[r²SCAN] LaPS (Pnma): density = 4.78 g/cm3, energy relative to the most stable decomposition products = -66 meV/atom, cohesive energy (E_coh) = 5.33 eV per atom
[r2SCAN+U+rVV10] orthorhombic CsMnF4 (Pbam, #55): cell volume per atom = 16.2 Å3/atom [expt.: CsMnF4 (P4/nmm): volume 16.66 Å³/atom (diffraction)]
[HSE06] orthorhombic RuBr2F2 (Cmmm, #65): theoretical direct band gap = 2.32 eV
[HSE06] rhombohedral K2Sn2O3 (R-3m): theoretical band-gap energy = 1.73 eV
[r²SCAN] orthorhombic CaThMo2O6 (Pmn2_1, #31): net magnetic moment μ = 0.00 μB/atom
[GGA-PBE] cubic MgNi4In (F-43m, #216): formation energy per atom = -0.16 eV per atom
[r²SCAN] triclinic BaBe2(BO3)2 (P-1, #2): cell volume per atom = 11.2 Å3/atom [expt.: BaBe2(BO3)2 (Fddd): volume 10.89 Å³/atom (diffraction)]
[GGA-PBE] trigonal Gd8C3S6 (P-31m, #162): density = 6.72 g/cm3, energy relative to the most stable decomposition products = 100 meV/atom, cohesive energy (E_coh) = 5.67 eV per atom
[r²SCAN] monoclinic BaSi3O7 (C2, #5): formation energy per atom = -3.05 eV per atom
[HSE06] cubic ZnS: theoretical band-gap energy = 3.38 eV [expt.: band gap 3.8 eV (sphalerite, p-type)]
[r2SCAN+rVV10] MnPdAs (P-62m): net magnetic moment μ = 1.35 μB/atom
[r²SCAN] rhombohedral La3Ni7B2 (R-3m, #166): cell volume per atom = 14.1 Å3/atom